Computed values

Q: What does PET-OMAD-S (machine-learned potential) give for Zr3Ge3N8 [R3]?
A: The E_form is -0.7 eV atom⁻¹.

Task: estimate the PET-OMat-S (machine-learned potential) result for tetragonal manganese iridium platinum nitride Mn6IrPtN2 [P4/mmm].
Answer: E_form -0.3 eV atom⁻¹

Task: estimate the AM05 result for trigonal HgZnSSe [P3m1] (remark: doubtful: it includes the strain energy of another functional's geometry).
Answer: E_form -0.4 eV atom⁻¹

Task: estimate the MACE-MPA-0 (machine-learned potential) result for hexagonal copper magnesium oxide CuMgO2 [P-6m2].
Answer: E_form -1.7 eV atom⁻¹

Task: estimate the DFT-PBE result for orthorhombic intermetallic Ti2TaNbRu4 [Pmmm].
Answer: E_form -0.5 eV atom⁻¹

Task: estimate the DFT-PBE result for orthorhombic TiGeO4 [Pmn2_1].
Answer: E_form -2.3 eV atom⁻¹

Task: estimate the DFT-PBE result for cubic nickel arsenide [Fm-3m].
Answer: E_form 0.0 eV atom⁻¹
As measured, NiAs (hexagonal, P63/mmc) has a formation enthalpy of -72 kJ/mol (298 K).

Q: What does DFT-r2SCAN give for trigonal Si3Ge2Sn [P3m1]?
A: The E_form is 0.1 eV atom⁻¹.

Q: What does SevenNet-l3i5 (machine-learned potential) give for tetragonal cesium tetrachlorochromate(II) [I4/mmm]?
A: The E_form is -1.6 eV atom⁻¹.

Task: estimate the WC result for hexagonal tungsten arsenide WAs [P6_3mc].
Answer: E_form 0.4 eV atom⁻¹

Task: estimate the MACE-MPA-0 (machine-learned potential) result for orthorhombic lead strontium hafnium oxide PbSrHf2O6 [Pmm2].
Answer: E_form -3.1 eV atom⁻¹

Q: What does DFT (LDA) give for monoclinic Cd3ZnS3Se [Pm]?
A: The E_form is -0.7 eV atom⁻¹.

Q: What does vdW-DF2 give for CsCl-type nickel monosilicide?
A: The E_form is 0.0 eV atom⁻¹.
In experiments on NiSi (Pnma), the formation enthalpy is -86.3 kJ/mol.

Q: What does DFT-PBE give for rhombohedral ordered ZnSe0.4Te0.6 [R3m]?
A: The E_form is -0.5 eV atom⁻¹.

Q: What does DFT (LDA) give for InAgP2O6 [C2] (remark: doubtful: it includes the strain energy of another functional's geometry)?
A: The E_form is -1.7 eV atom⁻¹.

Q: What does DFT-PBE give for monoclinic intermetallic CoPt3Ni2 [P2/m] (remark: doubtful: it includes the strain energy of another functional's geometry)?
A: The E_form is -0.1 eV atom⁻¹.